* GeSb2SeTe3, Bi substituting for Te (next to 3 Ge) in a sheet, 1 in 12: GGA-PBEsol unit-cell parameter a 4.133 Å, distance between the outermost atomic planes 10.82 Å, average bond length at the dopant site (3 nearest neighbors) 2.809 Å, relative change in area per atom -0.157 %
* FeSn2 (I4/mcm): GGA-PBEsol (remark: not the ground state) volume per atom 18.1 A^3/atom [measured: volume = 18.92 Å³/atom (295 K, diffraction)]
* ordered Ta0.5Nb0.5P (Cm, #8): PET-OMat-S (machine-learned potential) bulk modulus 197 GPa
* TlPbPS4 (Pnma, #62): GGA-PBEsol unit-cell parameter a 12.40 Å, lattice parameter b 6.503 Å, c-axis length 8.509 Å [measured: a = 12.098, b = 6.582, c = 8.809 Å (293 K, diffraction, on the paper's own axes)]
* MnSiSb2 (P3m1, #156): DFT-LDA magnetic moment per atom 0.92 μ_B/atom
* ordered WSe1.75S0.25 (R3m, #160), nanosheet, 1L nanosheet: r²SCAN+D3(BJ) mean nearest-neighbour (NN) spacing 2.488 Å, distance between the outermost atomic planes 3.377 Å, unit-cell parameter a 6.570 Å
* ordered In0.5Ga0.5Se0.5Te0.5 (P3m1, #156), nanosheet, 1L nanosheet: HSE06@PBE (remark: doubtful) CBM depth below vacuum 3.88 eV
* Al2TeSe (R3m), sheet, 3 layers: r²SCAN+rVV10 (remark: doubtful) effective mass of electrons 0.46 mₑ
* Mg4GaBi (R-3m, #166), (11-20) facet, 7.0 Å thin film: GGA-PBEsol mean nearest-neighbour (NN) spacing 2.739 Å, distance between the top and bottom atomic planes of the slab 5.139 Å, min. internuclear distance 2.618 Å
* RbBSe3 (P21/c, #14), (0 1 0) facet, 6.1 Å thin film: revPBE+D3(BJ) CBM depth below vacuum 1.76 eV
* In3GaTe4, sheet: r²SCAN (remark: doubtful) VBM depth below vacuum 5.64 eV
* ZrPtSi2 (Pmc21, #26), (0 1 0) facet, 20.8 Å thin film: revPBE calculated band gap 0.00 eV
* PtCoSi4 (R-3m, #166): rev-vdW-DF2 mean density of states in a window of roughly ±0.2 eV centred on EF 0.186 states/eV per atom
* rubidium aluminate (Pna21, #33): HSE06@PBE calculated band gap 5.37 eV
* ordered YTa0.5Nb0.5O4 (C2, #5), Hf_Y (site 2 of 2), site fraction 1/4: GGA-PBE unit-cell parameter a 6.941 Å, lattice parameter b 10.93 Å, c-axis length 5.078 Å, average bond length at the dopant site (8 nearest neighbors) 2.238 Å, atomic volume change ΔΩ/Ω0 -3.205 %
* Ga5NP3As (Imm2), (100) surface, 7.5 Å film: r²SCAN CBM depth below vacuum 4.39 eV
* ordered Ga0.5Al0.5As (Cm, #8), (0 1 0) facet, 4.0 Å thin film: MACE-MPA-0 (machine-learned potential) specific surface energy 0.56 J/m2
* GaAl2As3 (P3m1), (11-20) surface, 10.0 Å film: HSE06@PBE VBM depth below vacuum 5.60 eV
* RuB2 (Pmmn), (100) surface, 7.1 Å film: GGA-PBEsol specific surface energy 2.94 J/m2
* B1 silver monochloride, (0 0 1) facet, 11.1 Å thin film: r²SCAN mean nearest-neighbour (NN) spacing 2.739 Å, distance between the top and bottom atomic planes of the slab 8.483 Å, min. internuclear distance 2.712 Å
* Zr3Sn (Fm-3m, #225), neutral Zr_Sn, 32-site supercell, μ_Zr at the Zr-rich limit: GGA-PBE (remark: doubtful: it includes the strain energy of another functional's geometry) formation energy 0.50 eV
* diboron trioxide (R-3c, #167), nanosheet, 2 layers thick: HSE06@PBE CBM depth below vacuum 1.58 eV
* tetrataenite (NiFe), at a (001) biaxial strain of +0.75%: GGA-PBEsol unit-cell parameter a 2.502 Å, c-axis length 3.484 Å [measured: unstrained NiFe (tetrataenite, tetraauricupride type, P4/mmm): a = 2.533, c = 3.582 Å (primitive tetragonal cell, Z=1)]
* 1T-stannic sulfide: PBE+D3(BJ) E_f -0.53 eV per atom [measured: formation enthalpy = -150 kJ/mol (298 K, thermochemical tables)]